Relaxed structures from a DFT study of P on O's site in Ga2O3 (C2/m)

They can include metastable forms and reference structures, such as a clean host or a free molecule. Learned potentials proposed many of the starting structures, and made any amorphous part.

A periodic cell (Ga32O47P, charge +7), relaxed in r2SCAN with forces of up to 0.17 eV/Å left:
80
Lattice="7.5168 1.5199 -5.6385 -6.1282 7.5993 -0.0024 4.7396 7.5993 5.6432" pbc="T T T"
O 3.395 6.182 -5.265
Ga 1.374 9.151 -5.048
Ga 5.252 6.04 -4.659
Ga 5.176 3.175 -4.429
O 7.053 3.086 -4.141
O 0.941 7.645 -4.078
Ga 2.032 6.157 -3.982
Ga 8.141 4.537 -3.888
O 4.785 1.548 -3.458
O 4.89 7.873 -3.394
P 3.9 9.086 -3.371
O 4.857 4.715 -3.333
O 4.763 10.374 -3.21
Ga 6.472 7.595 -2.299
O 2.589 3.051 -2.174
O 2.482 6.166 -2.176
O 2.882 8.996 -2.228
O 8.544 7.569 -2.113
O 2.572 12.126 -2.143
Ga -0.668 5.878 -1.753
Ga -0.73 9.241 -1.787
Ga 5.471 4.635 -1.602
Ga 5.413 13.656 -1.532
Ga 5.508 10.594 -1.417
O 0.315 10.652 -1.352
O 6.439 12.14 -1.362
O 6.5 9.096 -1.261
O 0.335 4.472 -1.198
O 6.425 6.134 -1.214
O 0.037 7.584 -1.183
Ga 2.209 1.589 -1.068
Ga 2.267 4.573 -1.082
Ga 1.967 7.562 -1.048
Ga 2.192 10.679 -0.964
Ga 8.347 5.989 -0.892
Ga 8.389 9.153 -0.857
O -2.023 5.984 -0.387
O 4.124 4.52 -0.292
O -2.035 9.133 -0.325
O 10.347 9.07 -0.325
O 4.068 13.634 -0.266
O 4.081 10.589 -0.247
O 2.202 6.103 0.296
Ga -1.369 7.544 0.326
O 2.076 9.014 0.265
O 8.157 7.593 0.425
O 8.143 10.679 0.399
O 2.016 12.067 0.43
O 2.024 2.965 0.453
O -4.222 7.611 0.846
Ga 4.026 5.873 1.127
Ga -2.242 10.617 1.079
Ga 3.91 12.139 1.129
Ga 3.821 15.128 1.143
Ga 3.947 9.246 1.167
O 5.842 6.036 1.512
O 5.814 9.105 1.483
O -0.35 10.485 1.459
O 5.807 12.192 1.455
O -0.367 4.707 1.634
O -0.122 7.472 1.627
Ga 1.06 5.957 1.689
Ga 6.835 7.586 1.738
Ga 6.795 10.665 1.706
Ga 0.654 12.053 1.688
Ga 0.839 9.091 1.77
O 3.56 7.549 1.984
O 3.423 13.619 2.247
O 3.49 4.505 2.317
O 3.558 10.626 2.358
O 1.166 12.071 3.442
O 1.354 9.054 3.513
O 1.128 15.185 3.586
Ga 3.9 7.56 3.755
Ga 4.056 10.546 4.13
O 4.997 8.934 4.495
Ga 0.794 13.557 4.496
O -1.159 13.761 4.453
Ga 0.827 10.589 4.6
O 2.679 10.652 5.371

A periodic cell (Ga32O47P, charge +6, atomic moments summing to 0.7 μB), relaxed in r2SCAN with forces of up to 0.18 eV/Å left:
80
Lattice="7.5168 1.5199 -5.6385 -6.1282 7.5993 -0.0024 4.7396 7.5993 5.6432" pbc="T T T"
O 3.398 6.179 -5.268
Ga 1.38 9.152 -5.056
Ga 5.256 6.04 -4.659
Ga 5.179 3.169 -4.429
O 7.058 3.085 -4.14
O 0.947 7.646 -4.08
Ga 2.033 6.154 -3.986
Ga 8.14 4.544 -3.89
O 4.791 1.546 -3.453
O 4.874 7.869 -3.383
P 3.9 9.092 -3.377
O 4.854 4.711 -3.337
O 4.771 10.376 -3.216
Ga 6.466 7.599 -2.299
O 2.586 3.047 -2.175
O 2.485 6.153 -2.186
O 2.868 9.02 -2.247
O 8.537 7.569 -2.097
O 2.571 12.133 -2.144
Ga -0.719 9.24 -1.783
Ga -0.658 5.88 -1.749
Ga 5.464 4.639 -1.606
Ga 5.408 13.664 -1.542
Ga 5.508 10.601 -1.421
O 0.315 10.662 -1.356
O 6.439 12.148 -1.36
O 6.494 9.1 -1.254
O 0.331 4.461 -1.203
O 6.418 6.137 -1.208
O 0.051 7.582 -1.181
Ga 2.213 1.586 -1.065
Ga 2.262 4.568 -1.082
Ga 1.999 7.561 -1.047
Ga 2.19 10.683 -0.966
Ga 8.342 5.991 -0.888
Ga 8.384 9.154 -0.85
O -2.018 5.985 -0.384
O 4.121 4.512 -0.298
O -2.028 9.134 -0.328
O 10.343 9.072 -0.311
O 4.08 10.599 -0.254
O 4.069 13.639 -0.266
O 2.191 6.092 0.285
Ga -1.35 7.547 0.326
O 2.067 9.032 0.263
O 2.022 2.958 0.45
O 8.155 7.593 0.432
O 8.141 10.68 0.405
O 2.014 12.075 0.43
O -4.215 7.613 0.835
Ga 4.026 5.886 1.104
Ga 3.941 9.231 1.147
Ga -2.241 10.62 1.078
Ga 3.908 12.135 1.128
Ga 3.824 15.129 1.145
O 5.805 12.19 1.449
O 5.842 6.032 1.525
O 5.81 9.102 1.49
O -0.353 10.484 1.467
O -0.379 4.709 1.644
O -0.118 7.464 1.643
Ga 1.074 5.945 1.702
Ga 6.831 7.584 1.742
Ga 6.789 10.662 1.707
Ga 0.652 12.048 1.691
Ga 0.845 9.091 1.775
O 3.537 7.544 1.984
O 3.432 13.618 2.249
O 3.49 4.513 2.308
O 3.561 10.619 2.347
O 1.175 12.07 3.444
O 1.346 9.056 3.526
O 1.134 15.184 3.586
Ga 3.886 7.555 3.755
Ga 4.052 10.537 4.12
O 4.996 8.926 4.496
Ga 0.801 13.558 4.496
O -1.155 13.764 4.461
Ga 0.826 10.592 4.606
O 2.681 10.648 5.371

A periodic cell (Ga32O47P, charge +7), relaxed in r2SCAN with forces of up to 0.38 eV/Å left:
80
Lattice="7.5168 1.5199 -5.6385 -6.1282 7.5993 -0.0024 4.7396 7.5993 5.6432" pbc="T T T"
O 3.526 6.006 -5.323
Ga 5.307 3.107 -4.584
Ga 5.427 6.023 -4.639
O 7.429 2.765 -4.49
O 1.339 7.864 -4.517
Ga 8.324 4.453 -3.98
Ga 2.256 6.186 -3.98
O 4.889 7.57 -3.64
O 5.284 1.513 -3.459
O 5.086 4.556 -3.402
Ga 1.237 9.089 -3.066
O 8.832 7.769 -2.263
O 2.622 3.03 -2.24
O 2.677 6.193 -2.205
O 2.576 12.118 -2.207
O 2.734 9.129 -2.052
Ga 5.225 7.565 -1.889
Ga -0.559 6.094 -1.696
Ga 5.313 10.728 -1.736
Ga 5.576 4.592 -1.618
O 0.425 7.722 -1.582
O 0.407 10.557 -1.554
Ga -0.811 9.147 -1.539
O 6.209 9.109 -1.524
O 6.498 12.144 -1.444
O 0.38 4.551 -1.34
O 6.476 6.233 -1.262
Ga 2.307 4.629 -1.113
Ga 8.463 6.061 -1.12
Ga 2.194 1.737 -0.962
Ga 7.92 9.156 -0.996
Ga 2.33 7.622 -0.889
Ga 2.315 10.667 -0.905
O -1.989 6.173 -0.478
O 4.182 4.522 -0.361
O -2.141 9.01 -0.379
O 10.728 9.081 -0.354
O 4.167 13.771 -0.381
O 4.314 7.553 -0.287
O 4.173 10.721 -0.282
O -4.285 7.59 -0.036
O 8.194 7.687 0.219
O 2.11 6.09 0.33
O 8.223 10.567 0.322
O 2.116 12.208 0.35
O 2.092 3.111 0.353
O 2.125 9.127 0.437
Ga 6.385 7.473 0.706
Ga -2.144 7.601 1.029
Ga 3.86 15.146 1.004
Ga 3.973 5.988 1.056
Ga 4.019 9.201 1.071
Ga -2.167 10.692 1.114
Ga 4.034 12.187 1.093
O -0.251 7.561 1.278
O 5.92 9.115 1.339
O -0.243 10.615 1.301
O -0.23 4.475 1.438
O 5.949 12.278 1.38
Ga 0.722 6.022 1.563
O 5.853 6.001 1.55
Ga 0.698 9.094 1.618
Ga 6.832 10.675 1.642
Ga 0.793 12.123 1.647
O 3.733 7.597 2.074
O -2.584 9.12 2.117
O 3.64 13.731 2.195
O 3.57 4.578 2.278
O 3.698 10.653 2.265
O 1.316 8.929 3.437
O 1.252 12.079 3.421
Ga 2.717 7.565 3.476
Ga 4.145 10.593 4.022
Ga -1.954 12.223 4.007
O -1.002 13.873 4.343
O 5.067 8.887 4.354
Ga 0.864 10.595 4.591
Ga 0.933 13.474 4.631
O 2.778 10.559 5.294
P -1.199 15.156 5.429

A periodic cell (Ga32O47P, charge +6, atomic moments summing to 0.7 μB), relaxed in r2SCAN with forces of up to 0.42 eV/Å left:
80
Lattice="7.5168 1.5199 -5.6385 -6.1282 7.5993 -0.0024 4.7396 7.5993 5.6432" pbc="T T T"
O 3.525 6.013 -5.334
Ga 5.305 3.108 -4.583
Ga 5.423 6.027 -4.644
O 7.428 2.77 -4.486
O 1.339 7.858 -4.511
Ga 8.323 4.453 -3.984
Ga 2.259 6.187 -3.984
O 4.885 7.57 -3.634
O 5.278 1.513 -3.457
O 5.077 4.56 -3.403
Ga 1.238 9.092 -3.066
O 8.83 7.762 -2.264
O 2.636 3.033 -2.243
O 2.682 6.191 -2.205
O 2.583 12.118 -2.21
O 2.739 9.129 -2.055
Ga 5.226 7.562 -1.883
Ga -0.556 6.096 -1.692
Ga 5.315 10.731 -1.734
Ga 5.573 4.591 -1.62
O 0.431 7.723 -1.581
O 0.409 10.557 -1.554
Ga -0.816 9.145 -1.541
O 6.209 9.11 -1.524
O 6.498 12.15 -1.447
O 0.384 4.549 -1.345
O 6.476 6.231 -1.257
Ga 2.31 4.626 -1.116
Ga 8.464 6.062 -1.124
Ga 2.203 1.726 -0.979
Ga 7.921 9.156 -0.994
Ga 2.332 7.62 -0.892
Ga 2.318 10.668 -0.911
O -1.98 6.167 -0.467
O 4.181 4.526 -0.358
O -2.136 9.016 -0.363
O 4.166 13.768 -0.376
O 4.311 7.554 -0.282
O 10.729 9.081 -0.347
O 4.174 10.72 -0.279
O -4.283 7.59 -0.029
O 8.194 7.684 0.223
O 2.089 3.106 0.342
O 2.108 6.09 0.328
O 8.219 10.571 0.32
O 2.116 12.206 0.346
O 2.124 9.128 0.432
Ga 6.392 7.471 0.723
Ga -2.15 7.601 1.036
Ga 3.858 15.144 1.011
Ga 3.969 5.986 1.057
Ga 4.017 9.199 1.072
Ga -2.173 10.688 1.109
Ga 4.034 12.187 1.095
O -0.255 7.564 1.281
O 5.918 9.116 1.344
O -0.249 10.616 1.296
O -0.233 4.475 1.436
O 5.948 12.277 1.38
Ga 0.718 6.023 1.563
O 5.847 5.995 1.557
Ga 0.697 9.097 1.615
Ga 6.835 10.677 1.642
Ga 0.794 12.119 1.642
O 3.728 7.595 2.076
O -2.592 9.122 2.122
O 3.634 13.726 2.2
O 3.564 4.575 2.277
O 3.698 10.652 2.265
O 1.314 8.937 3.432
O 1.266 12.075 3.412
Ga 2.71 7.568 3.482
Ga 4.149 10.59 4.023
Ga -1.958 12.228 4.007
O -1.002 13.875 4.341
O 5.071 8.883 4.351
Ga 0.866 10.598 4.587
Ga 0.944 13.485 4.611
O 2.78 10.559 5.295
P -1.196 15.155 5.43

A periodic cell (Ga32O47P, charge +7), relaxed in r2SCAN with forces of up to 0.14 eV/Å left:
80
Lattice="7.5168 1.5199 -5.6385 -6.1282 7.5993 -0.0024 4.7396 7.5993 5.6432" pbc="T T T"
O 3.452 6.164 -5.179
Ga 5.268 3.097 -4.621
O 7.177 2.99 -4.445
Ga 5.291 6.125 -4.444
O 1.053 7.585 -4.248
Ga 2.039 9.108 -3.985
Ga 2.069 6.075 -3.925
O 4.913 1.517 -3.648
O 4.984 4.545 -3.423
O 5.177 7.686 -3.351
O 8.718 7.272 -2.436
O 2.645 9.048 -2.277
O 2.563 12.018 -2.303
O 2.678 6.093 -2.213
O 2.645 3.12 -2.126
Ga -0.808 9.063 -1.884
Ga -0.779 6.127 -1.709
Ga 5.369 10.757 -1.664
Ga 5.458 4.485 -1.64
O 0.286 4.595 -1.589
Ga 5.457 7.538 -1.574
O 6.451 6.029 -1.357
O 6.41 12.239 -1.358
O 0.247 7.631 -1.26
O 0.258 10.496 -1.331
Ga 8.326 5.908 -1.229
O 6.451 9.188 -1.194
Ga 2.235 10.553 -1.166
Ga 2.242 7.573 -1.111
Ga 2.348 4.635 -0.975
Ga 2.288 1.639 -0.922
O 10.223 9.152 -0.713
O 4.09 10.643 -0.355
O 4.002 13.78 -0.4
O 4.202 4.594 -0.273
O -1.98 6.107 -0.253
O 4.185 7.639 -0.228
O -1.727 9.056 -0.182
O 2.024 9.132 0.207
P 7.175 9.291 0.192
O 8.028 10.546 0.191
O 2.083 6.1 0.294
O 7.97 7.963 0.339
O 2.028 12.142 0.325
O 2.132 3.061 0.413
O -4.113 7.679 0.382
Ga 0.226 9.109 0.654
Ga 4.037 15.31 0.792
Ga 3.846 12.242 0.944
Ga 4.097 6.11 1.041
Ga 3.778 9.15 0.968
O -0.335 4.437 1.129
Ga -2.36 7.627 1.116
Ga -2.185 10.747 1.184
O 6.094 9.267 1.294
O 5.712 12.266 1.329
Ga 0.633 5.944 1.432
O 6.023 6.131 1.512
O -0.304 10.602 1.541
Ga 0.679 2.959 1.58
Ga 0.724 12.069 1.7
O 0.334 7.758 1.938
Ga 7.521 7.102 1.971
O 3.235 13.896 2.137
O 3.641 4.701 2.242
O -2.517 9.134 2.231
O 3.85 10.629 2.212
O 3.459 7.711 2.322
Ga 5.919 10.799 2.421
Ga 1.759 7.479 3.255
O 1.287 12.195 3.482
O 1.348 15.324 3.64
Ga 4.376 7.735 4.006
Ga -2.067 12.289 3.999
O 5.171 9.362 4.116
Ga 3.874 10.741 4.117
O -0.98 13.74 4.336
Ga 0.674 10.891 4.743
Ga 0.895 13.745 4.708
O 2.477 10.478 5.218

A periodic cell (Ga32O47P, charge +6, atomic moments summing to 0.7 μB), relaxed in r2SCAN with forces of up to 0.17 eV/Å left:
80
Lattice="7.5168 1.5199 -5.6385 -6.1282 7.5993 -0.0024 4.7396 7.5993 5.6432" pbc="T T T"
O 3.459 6.073 -5.208
Ga 5.376 3.048 -4.641
Ga 5.302 6.069 -4.466
O 7.264 2.991 -4.35
O 1.147 7.6 -4.193
Ga 8.227 4.517 -4.013
Ga 2.125 6.06 -3.913
Ga 2.172 9.117 -3.948
O 4.89 1.503 -3.667
O 5.025 4.489 -3.417
O 4.964 7.597 -3.358
O 8.689 7.538 -2.4
O 2.663 6.092 -2.177
O 2.667 9.101 -2.201
O 2.585 12.109 -2.25
O 2.648 3.133 -2.136
Ga -0.836 9.117 -1.919
Ga -0.753 6.141 -1.707
Ga 5.316 10.746 -1.703
Ga 5.458 4.503 -1.623
O 0.302 4.6 -1.563
Ga 5.389 7.523 -1.608
O 6.456 6.058 -1.376
O 6.396 12.195 -1.37
Ga 8.335 6.053 -1.251
O 0.242 7.683 -1.339
O 0.269 10.508 -1.285
O 6.39 9.173 -1.224
Ga 2.238 7.591 -1.089
Ga 2.233 10.618 -1.104
Ga 2.321 4.634 -0.95
Ga 2.347 1.625 -0.92
O 10.417 9.152 -0.545
O 4.009 13.808 -0.407
O 4.192 4.625 -0.265
O -1.984 6.031 -0.3
O -1.849 9.153 -0.313
O 4.081 10.653 -0.33
O 4.165 7.644 -0.221
P 7.151 9.265 0.137
O 8.036 10.495 0.125
O 2.075 6.14 0.327
O 7.941 7.935 0.289
O 2 9.116 0.284
O 2.025 12.15 0.342
O 2.106 3.101 0.401
O -4.035 7.646 0.374
Ga 0.172 9.112 0.554
Ga 4.144 15.301 0.832
Ga 3.848 12.252 0.95
Ga 3.773 9.136 1.004
Ga 4.073 6.127 1.079
Ga -2.228 7.573 1.126
O -0.313 4.473 1.221
Ga -2.218 10.74 1.162
O 6.102 9.271 1.267
O 5.72 12.282 1.337
Ga 0.616 6.032 1.46
O 6.022 6.094 1.508
O -0.339 7.603 1.458
O -0.344 10.565 1.52
Ga 0.701 12.023 1.693
Ga 7.532 7.071 1.934
O 3.272 13.891 2.127
O 3.604 4.686 2.249
O -2.622 9.136 2.199
O 3.888 10.632 2.227
O 3.548 7.689 2.354
Ga 5.938 10.797 2.406
Ga 1.814 7.741 3.462
O 1.285 12.111 3.463
O 1.289 15.272 3.603
Ga 4.487 7.696 4.018
Ga -2.054 12.253 3.992
O 5.208 9.354 4.14
Ga 3.909 10.728 4.129
O -0.944 13.672 4.351
Ga 0.689 10.79 4.71
Ga 0.926 13.681 4.704
O 2.533 10.483 5.262

A periodic cell (Ga32O47P, charge +7), relaxed in r2SCAN with forces of up to 0.15 eV/Å left:
80
Lattice="7.5168 1.5199 -5.6385 -6.1282 7.5993 -0.0024 4.7396 7.5993 5.6432" pbc="T T T"
O 3.441 6.071 -5.25
Ga 5.275 3.071 -4.655
Ga 5.35 6.021 -4.636
O 1.185 7.621 -4.255
O 7.146 2.987 -4.176
Ga 8.25 4.454 -3.999
Ga 2.114 9.155 -3.975
Ga 2.151 6.11 -3.934
O 4.606 1.365 -3.57
O 5.237 7.604 -3.479
O 4.865 4.535 -3.443
O 2.653 3.1 -2.19
O 8.621 7.57 -2.19
Ga 4.06 7.677 -2.173
O 2.722 9.001 -2.166
O 2.863 11.909 -2.25
O 2.716 6.318 -2.105
Ga -0.852 6.033 -1.776
Ga -0.873 9.128 -1.773
Ga 4.973 11.023 -1.77
Ga 5.334 4.441 -1.696
O 0.129 7.601 -1.676
O 0.293 10.552 -1.502
O 0.326 4.652 -1.388
O 6.514 5.949 -1.304
Ga 8.611 5.888 -1.279
O 6.36 12.127 -1.273
Ga 8.538 9.151 -1.128
Ga 2.21 4.53 -0.988
Ga 2.198 1.572 -0.925
Ga 2.146 10.548 -0.934
Ga 1.683 7.548 -0.771
O 4.906 7.697 -0.466
O -2.014 6.024 -0.352
O 4.129 13.744 -0.373
O 4.101 4.655 -0.302
O 10.257 9.036 -0.344
O -2.009 9.181 -0.34
O 4.101 10.563 -0.247
P 6.176 6.891 -0.139
O 7.506 7.677 0.118
O 8.135 10.577 0.294
O 2.076 12.167 0.258
O 2.089 3.054 0.394
O 2.004 6.071 0.402
O -4.033 7.621 0.441
O 2.089 9.03 0.357
Ga -2.113 7.592 0.943
Ga -2.094 10.636 1.028
Ga 4.147 15.139 1.014
O -0.18 7.591 1.123
Ga 3.909 12.159 1.089
O 5.893 6.143 1.183
Ga 4.052 9.207 1.218
Ga 3.741 5.953 1.253
O -0.192 10.727 1.29
O -0.288 4.429 1.469
O 5.956 9.219 1.54
O 5.782 12.29 1.493
Ga 0.649 9.148 1.644
Ga 0.544 6.02 1.69
Ga 6.836 10.825 1.671
Ga 0.859 12.181 1.692
Ga 7.494 8.248 1.981
O 3.376 13.733 2.089
O 3.651 7.598 2.161
O -2.316 9.062 2.174
O 3.594 4.471 2.32
O 3.506 10.684 2.27
O 1.081 9.091 3.403
O 1.138 12.174 3.469
O 1.283 15.233 3.625
Ga 4.139 7.659 3.974
Ga 4.074 10.7 4.031
Ga -1.912 12.23 4.056
O -1.002 13.762 4.242
O 5.056 9.182 4.341
Ga 0.777 10.625 4.586
Ga 0.847 13.679 4.683
O 2.682 10.609 5.278

A periodic cell (Ga32O47P, charge +3), relaxed in r2SCAN with forces of up to 0.15 eV/Å left:
80
Lattice="7.5168 1.5199 -5.6385 -6.1282 7.5993 -0.0024 4.7396 7.5993 5.6432" pbc="T T T"
O 3.454 6.031 -5.307
Ga 5.346 2.99 -4.599
Ga 5.281 5.998 -4.617
O 7.23 2.973 -4.261
O 1.17 7.581 -4.19
Ga 8.2 4.499 -3.978
Ga 2.194 6.085 -3.94
Ga 2.153 9.108 -3.907
O 4.911 1.464 -3.508
O 4.894 4.469 -3.452
O 4.971 7.567 -3.478
O 8.749 7.358 -2.43
O 2.846 6.189 -2.167
O 2.521 12.129 -2.215
O 2.636 3.084 -2.14
O 2.647 9.083 -2.147
Ga 4.768 7.117 -1.759
Ga 5.394 4.417 -1.655
Ga -0.747 6.064 -1.722
Ga -0.761 9.068 -1.713
Ga 5.399 13.648 -1.614
Ga 5.495 10.504 -1.524
O 0.336 4.594 -1.424
O 6.262 6.046 -1.431
O 0.264 7.57 -1.391
O 0.3 10.541 -1.41
O 6.429 12.131 -1.348
Ga 8.202 6.047 -1.147
Ga 2.213 10.638 -1.063
Ga 2.27 1.568 -0.956
Ga 2.239 4.578 -0.986
Ga 2.102 7.647 -0.958
P 7.429 9.244 -0.593
O 10.374 9.089 -0.379
O 3.988 13.786 -0.36
O 4.082 4.583 -0.313
O -2.006 6.064 -0.346
O -2.002 9.113 -0.311
O 4.071 10.682 -0.307
O 4.027 7.627 -0.163
O 7.699 7.853 0.226
O 1.987 6.089 0.33
O 1.973 12.238 0.312
O 2.062 3.039 0.417
O -4.071 7.607 0.392
O 1.992 9.149 0.354
O 7.917 10.445 0.416
Ga 3.864 12.222 1.034
Ga 4.071 15.197 1.032
Ga 3.841 6.065 1.139
Ga -2.204 7.605 1.072
Ga 3.808 9.192 1.125
Ga -2.235 10.641 1.14
O -0.363 4.436 1.262
O -0.352 10.75 1.332
O 5.8 12.263 1.432
Ga 0.55 5.977 1.507
O 5.726 6.126 1.476
O -0.308 7.596 1.461
Ga 0.561 9.213 1.524
O 5.69 9.165 1.496
Ga 0.673 12.241 1.65
Ga 6.674 7.637 1.798
Ga 6.641 10.706 1.853
O 3.557 10.732 2.231
O 3.47 13.757 2.159
O 3.535 4.557 2.264
O -2.479 9.068 2.316
O 3.38 7.61 2.465
O 1.307 9.369 3.196
O 1.241 12.238 3.397
O 1.151 15.244 3.498
Ga 1.711 7.59 3.685
Ga 4.018 10.68 4.005
Ga 4.372 7.608 4.112
O 5.122 9.228 4.296
O -1.015 13.591 4.335
Ga 0.814 10.733 4.458
Ga 0.885 13.684 4.635
O 2.625 10.52 5.267

A periodic cell (Ga64O95P, charge +3), relaxed in r2SCAN with forces of up to 0.13 eV/Å left:
160
Lattice="0 -12.1589 0 10.8679 0 5.6456 -2.7772 -6.0795 11.2817" pbc="T T T"
O -0.249 -10.647 1.388
O -0.335 -7.591 1.385
O -0.306 -4.493 1.434
O -0.191 -1.518 1.433
Ga 0.789 -12.137 1.72
Ga 0.697 -9.093 1.677
Ga 0.66 -6.057 1.672
Ga 0.796 -3.04 1.7
O 3.597 -1.542 2.14
O 3.537 -4.587 2.226
O 3.647 -10.706 2.312
O 3.532 -7.613 2.254
O 1.17 -9.104 3.445
O 1.154 -6.05 3.445
O 1.211 -12.171 3.5
O 1.432 -2.936 3.477
Ga 3.374 -2.049 3.829
Ga 4.034 -7.707 4.011
Ga 4.047 -4.713 3.993
Ga 4.116 -10.812 4.108
O 4.897 -3.071 4.217
O 5.09 -9.2 4.277
O 5.054 -6.187 4.301
Ga 6.977 -9.026 4.482
Ga 6.834 -3.054 4.503
Ga 0.81 -10.611 4.602
Ga 0.803 -7.589 4.592
Ga 6.952 -6.062 4.611
Ga 0.823 -4.561 4.634
Ga 0.703 -13.623 4.714
P 6.077 -12.047 5.044
O 9.04 -12.172 5.247
O 2.695 -10.642 5.325
O 8.77 -9.206 5.286
O 2.693 -7.605 5.299
O 8.818 -6.037 5.323
O 2.699 -4.567 5.306
O 8.735 -2.91 5.284
O 2.645 -13.658 5.389
O 6.318 -1.274 5.87
O 0.593 -12.127 6.029
O 6.57 -10.837 6.044
O 0.617 -9.102 5.995
O 6.79 -7.609 5.985
O 0.636 -6.072 5.994
O 6.739 -4.479 5.971
O 0.598 -3.045 5.999
Ga 8.747 -10.65 6.684
Ga 2.492 -9.093 6.698
Ga 8.633 -7.583 6.733
Ga 2.533 -6.075 6.692
Ga 8.637 -4.526 6.703
Ga 8.838 -1.511 6.685
Ga 2.439 -12.117 6.754
Ga 2.466 -3.038 6.763
O -1.683 -13.678 7.001
O -1.696 -10.615 7.019
O 4.416 -9.063 7.021
O 4.44 -6.061 7.034
O 4.339 -12.102 7.081
O -1.714 -7.564 7.079
O -1.716 -4.581 7.062
O 4.373 -3.057 7.052
Ga -0.727 -15.207 7.346
Ga -0.739 -12.142 7.341
Ga -0.706 -9.098 7.321
Ga 5.454 -7.568 7.3
Ga -0.661 -6.072 7.319
Ga 5.43 -4.539 7.307
Ga 5.232 -13.666 7.432
Ga 5.294 -10.581 7.468
O 8.312 -12.179 7.764
O 8.27 -9.159 7.823
O 8.254 -2.97 7.808
O 2.14 -13.661 7.898
O 2.14 -10.591 7.882
O 2.14 -7.571 7.85
O 8.278 -6.042 7.874
O 2.124 -4.573 7.873
O -0.177 -15.171 9.097
O 5.929 -13.651 9.099
O -0.251 -12.157 9.101
O 5.962 -10.635 9.135
O -0.179 -9.137 9.079
O 5.957 -7.586 9.067
O -0.251 -6.067 9.111
O 5.951 -4.538 9.067
Ga 8.74 -12.142 9.582
Ga 2.638 -10.623 9.65
Ga 8.764 -9.116 9.613
Ga 2.679 -7.587 9.593
Ga 2.662 -4.547 9.626
Ga 8.732 -3.024 9.595
Ga 2.614 -13.663 9.677
Ga 8.787 -6.049 9.653
O -2.389 -16.617 9.935
O 3.653 -15.18 9.91
O 9.748 -13.67 9.852
O 3.648 -12.147 9.913
O 9.765 -10.643 9.865
O 3.677 -9.111 9.886
O 9.752 -7.59 9.909
O 3.662 -6.064 9.941
O 9.79 -4.507 9.884
O -2.389 -7.693 9.96
Ga 5.565 -15.185 10.235
Ga -0.6 -10.642 10.237
Ga -0.482 -7.63 10.244
Ga 5.583 -6.065 10.207
Ga -0.494 -16.677 10.268
Ga -0.591 -13.668 10.261
Ga 5.546 -12.149 10.298
Ga 5.582 -9.097 10.251
O 7.438 -15.189 10.927
O 7.449 -12.155 10.928
O 1.296 -10.669 10.93
O 7.451 -9.105 10.942
O 1.369 -7.59 10.928
O 1.358 -16.712 10.978
O 1.283 -13.667 10.966
O 7.456 -6.058 11.009
O 5.391 -13.674 11.646
O -0.704 -9.14 11.641
O 5.405 -7.575 11.607
O 5.401 -4.56 11.602
O -0.721 -15.205 11.682
O -0.778 -12.159 11.656
O 5.395 -10.629 11.657
O -0.706 -6.066 11.652
Ga 7.284 -13.657 12.33
Ga 1.111 -12.186 12.348
Ga 7.281 -10.63 12.339
Ga 1.158 -9.186 12.273
Ga 7.268 -7.608 12.344
Ga 1.165 -6.07 12.334
Ga 7.26 -4.527 12.336
Ga 1.113 -15.201 12.405
O 3.011 -15.128 12.633
O 3.026 -9.191 12.583
O 3.024 -12.159 12.664
Ga 3.992 -16.637 12.787
Ga 3.979 -7.67 12.776
O 3.072 -6.073 12.763
Ga 4.051 -13.644 12.937
Ga 4.052 -10.671 12.94
O 6.961 -15.179 13.481
O 6.923 -12.147 13.496
O 6.935 -9.111 13.495
O 6.775 -6.082 13.705
O 4.711 -16.467 14.479
O 4.628 -7.828 14.494
O 4.591 -13.605 14.693
O 4.492 -10.651 14.718
Ga 5.112 -6.081 14.977
Ga 7.364 -15.183 15.263
Ga 7.371 -12.152 15.275
Ga 7.345 -9.116 15.275
Ga 7.77 -6.077 15.33
O 8.356 -13.676 15.588
O 8.343 -10.624 15.599

A periodic cell (Ga32O47P, charge +2, atomic moments summing to 0.8 μB), relaxed in r2SCAN with forces of up to 0.28 eV/Å left:
80
Lattice="7.5168 1.5199 -5.6385 -6.1282 7.5993 -0.0024 4.7396 7.5993 5.6432" pbc="T T T"
O 3.417 5.988 -5.313
Ga 5.239 6.036 -4.555
Ga 5.376 3.035 -4.544
O 7.253 3.009 -4.263
O 1.145 7.591 -4.235
Ga 8.219 4.534 -3.978
Ga 2.129 6.072 -3.96
Ga 2.134 9.109 -3.922
O 4.978 1.504 -3.473
O 4.905 4.523 -3.414
O 4.857 7.568 -3.448
O 8.768 7.401 -2.422
O 2.597 3.065 -2.165
O 2.56 6.089 -2.184
O 2.572 9.117 -2.157
O 2.537 12.135 -2.214
Ga -0.726 6.103 -1.697
Ga -0.716 9.163 -1.682
Ga 5.321 10.372 -1.667
Ga 5.393 4.662 -1.632
Ga 5.302 7.829 -1.644
Ga 5.405 13.539 -1.635
O 0.262 4.572 -1.394
O 6.366 6.249 -1.385
O 0.258 10.701 -1.389
O 6.389 11.965 -1.393
O 0.253 7.624 -1.335
Ga 8.279 6.045 -1.141
Ga 2.249 1.565 -0.983
Ga 2.186 4.583 -1.026
Ga 2.167 7.597 -1.029
Ga 2.158 10.65 -1.039
P 7.623 9.143 -0.429
O 10.448 9.085 -0.369
O 4.016 13.745 -0.366
O 4.059 4.607 -0.328
O -2.033 6.062 -0.344
O -2.029 9.118 -0.349
O 4.018 10.674 -0.31
O 4.022 7.606 -0.207
O -4.128 7.585 0.343
O 1.964 9.122 0.346
O 1.973 12.232 0.334
O 2.027 3.074 0.363
O 1.977 6.094 0.351
O 8.021 7.788 0.431
O 8.004 10.447 0.484
Ga -2.267 7.584 1.049
Ga 3.857 12.19 1.043
Ga 4.026 15.2 1.045
Ga 3.847 6.06 1.09
Ga 3.8 9.148 1.088
Ga -2.252 10.66 1.064
O -0.387 4.461 1.308
O -0.368 10.71 1.336
O 5.751 6.096 1.431
O 5.722 9.107 1.434
O 5.78 12.216 1.359
Ga 0.549 5.998 1.511
O -0.378 7.584 1.509
Ga 0.547 9.169 1.519
Ga 0.665 12.192 1.658
Ga 6.701 7.587 1.796
Ga 6.607 10.677 1.833
O 3.548 4.547 2.242
O -2.631 9.118 2.178
O 3.581 10.675 2.225
O 3.497 13.735 2.18
O 3.43 7.589 2.46
O 1.299 9.307 3.203
O 1.223 12.164 3.406
O 1.104 15.2 3.507
Ga 1.825 7.587 3.678
Ga 3.973 10.654 4.018
Ga 4.435 7.552 4.116
O 5.109 9.208 4.267
O -1.014 13.502 4.297
Ga 0.778 10.658 4.487
Ga 0.871 13.623 4.63
O 2.604 10.504 5.291
